First-principles data

[r2SCAN+D4] tetragonal aluminum thiophosphate (I-4), -2% biaxial strain in the (001) plane: V/N = 21.7 Å3/atom [experiment: unstrained AlPS4 (P222): volume = 23.99 Å³/atom (diffraction)]
[r2SCAN+D3(BJ)] monoclinic Sr2GaBiO6 (C2/m) (remark: doubtful: it includes the strain energy of another functional's geometry): enthalpy of formation = -2.25 eV per atom
[r2SCAN] orthorhombic ordered AlP0.5As0.25Sb0.25 (Amm2): V/N = 23.1 Å3/atom
[mBEEF] cubic Cu7In (Fm-3m), on the lattice of Pt7In: electronic DOS in a window of about ±0.2 eV centered on the Fermi energy = 0.241 states/eV per atom
[OFR2] orthorhombic HfGe (Pnma): electronic DOS in a window of about ±0.4 eV centered on the Fermi energy = 0.275 states/eV per atom
[r2SCAN] ThCr2Si2-type LaCo2P2, at 2 GPa (remark: without LO-TO splitting): highest optical phonon frequency at Γ = 382 cm-1 [experiment: LaCo2P2 (I4/mmm) at ambient pressure: highest zone-centre phonon = 347.6 cm⁻¹ (single crystal, Raman)]
[optB86b-vdW] hexagonal Ti5C2N3 (P-6m2): V/N = 10.1 Å3/atom
[optPBE-vdW] AlGeO3 (P-31m): effective mass of electrons = 0.40 m0